DFT results

compound	space group	experimental value	method	remark	volume [Å³ per atom]
AgLa<sub>8</sub>Sn<sub>2</sub>	C2/m	-	PBEsol	-	31.2
Al<sub>3</sub>Cu<sub>3</sub>Pt<sub>4</sub>	P3m1	-	PBEsol	-	15.3
Au<sub>2</sub>Pd<sub>7</sub>	C2/m	-	EAM (force field)	-	15.2
Hf<sub>3</sub>S<sub>4</sub>SeTe	Cm	-	r²SCAN+D3(BJ)	-	24.6
ClCsHORb	Cm	-	MACE-MPA-0 (machine-learned potential)	doubtful	27.9
Zr2O	P42/mnm	-	PBEsol	-	15.6
Al<sub>3</sub>As<sub>2</sub>P	C2	-	r²SCAN	-	22.1
GaSbS2	R-3m	-	PBEsol	-	21.2
GeS<sub>2</sub>Sc<sub>3</sub>	Immm	-	PET-OMat-S (machine-learned potential)	-	18.9
Nb<sub>2</sub>O<sub>6</sub>Ta	P4<sub>2</sub>/mnm	-	r²SCAN+D3(BJ)	-	11.8
Pb<sub>2</sub>Ru	I4/mcm	-	HISS	-	21.1
Ta3Pt	Pm-3n	-	r²SCAN	-	17.3
Rb2NaLiTe2	P-4m2	-	PET-OMat-S (machine-learned potential)	-	35.9
CuGaNSr	P4/nmm	-	r²SCAN	-	17.2
Nb<sub>12</sub>SSe<sub>3</sub>	Fm-3	-	r²SCAN	-	16.8
Fe<sub>4</sub>GeSi<sub>3</sub>	Im-3m	-	r²SCAN	-	10.5
GaAlSTe2	Cc	-	PET-OMAD-S (machine-learned potential)	-	28.0
AuSb<sub>5</sub>Sn<sub>4</sub>	Fmmm	-	r²SCAN	-	27.7
Li<sub>2</sub>Na<sub>2</sub>Nb<sub>3</sub>TaTe<sub>8</sub>	Cm	-	r²SCAN	-	24.1
CdHgSSe<sub>2</sub>Zn	P1	-	r²SCAN+SOC	-	25.6
O<sub>8</sub>SiSrV<sub>2</sub>	P-3	-	r²SCAN	-	13.4
Sr5N2Se2	C2/m	-	HSE06	-	26.4
La2Cu2Al5Ga	Amm2	-	r²SCAN	-	19.4
CGe<sub>6</sub>Si<sub>5</sub>	Cm	-	r²SCAN	-	19.7
AlMg<sub>3</sub>Pd	Pmmn	-	BEEF-vdW	doubtful: it relaxed to a cell whose proportions differ from the given one's by over 8%	19.6
PdPbF6	R-3m	-	PBEsol	-	13.3
HfS<sub>4</sub>Ti	P2<sub>1</sub>	-	PBEsol	-	18.2
SrBe2N2	I4/mcm	volume = 11.93 Å³/atom (diffraction)	PET-OMat-S (machine-learned potential)	-	12.0
dihafnium sulfide (Hf<sub>2</sub>S)	Cmcm	-	PET-OMat-S (machine-learned potential)	-	19.5
LiNa<sub>3</sub>O<sub>5</sub>W	P-1	-	PBEsol	-	11.4
Hf<sub>2</sub>In<sub>4</sub>Zr	P4/mbm	-	r²SCAN	-	23.3
C<sub>4</sub>Mo<sub>2</sub>TaW	P3m1	-	PET-OMat-S (machine-learned potential)	-	10.7